First-principles data

MoCo [Cmme] by r2SCAN meta-GGA → atomic volume 13.6 Å³ per atom
YNiPt [Imma] by r2SCAN meta-GGA → atomic volume 16.9 Å³ per atom
Co2Al2S5 [Pm] by r²SCAN+rVV10 → atomic volume 18.9 Å³ per atom
Fe2GaB2 [I41/amd] by r2SCAN meta-GGA → atomic volume 9.1 Å³ per atom
ScSiO2N [Pna21] by r2SCAN meta-GGA → atomic volume 9.3 Å³ per atom
VZn2 [I4/mmm] by r2SCAN meta-GGA → atomic volume 13.8 Å³ per atom
Ga3SbSe3 [R3m] by r²SCAN+rVV10 → atomic volume 25.5 Å³ per atom
AlPO4 [P2] by r2SCAN meta-GGA → atomic volume 14.2 Å³ per atom; vs experiment: AlPO4 (P3121): volume = 12.86 Å³/atom (diffraction)
In2CrO3 [P-1] by r²SCAN+U → atomic volume 14.7 Å³ per atom
Cd6BeCoCr16S32 [P3m1] by HSE06 hybrid DFT → atomic volume 18.8 Å³ per atom
Li4AgO3 [Pmmm] by r2SCAN meta-GGA → atomic volume 9.8 Å³ per atom
Sc2SbTe3 [C2/m] by r²SCAN+rVV10 → atomic volume 29.7 Å³ per atom
Mn2SBr2 [R3m] by r²SCAN+rVV10 → atomic volume 22.3 Å³ per atom
NiPd3O4 [P2/m] by r²SCAN+U+rVV10 → atomic volume 11.6 Å³ per atom
CaCoSi [P4/nmm] by r2SCAN meta-GGA → atomic volume 18.2 Å³ per atom
Mg4TaN4 [P-1] by r2SCAN meta-GGA → atomic volume 11.8 Å³ per atom
ZrV2O5 [Cmcm] by r²SCAN+U → atomic volume 12.4 Å³ per atom
YbMnSiO5 [P-1] by r2SCAN meta-GGA → atomic volume 11.0 Å³ per atom
LiFe3Ni3P4 [P-6m2] by r2SCAN meta-GGA → atomic volume 11.8 Å³ per atom
NiHfSe4 [P2/m] by r²SCAN+rVV10 → atomic volume 21.8 Å³ per atom
Au7As3 [Cmc21], no spin by r²SCAN+rVV10 → atomic volume 19.4 Å³ per atom
Ni2Pd6Sb [Immm] by r2SCAN meta-GGA → atomic volume 14.7 Å³ per atom
ZrNO4 [P21] by r²SCAN+rVV10 → atomic volume 12.2 Å³ per atom
Zn2WO5 [I41/amd] by r2SCAN meta-GGA → atomic volume 13.4 Å³ per atom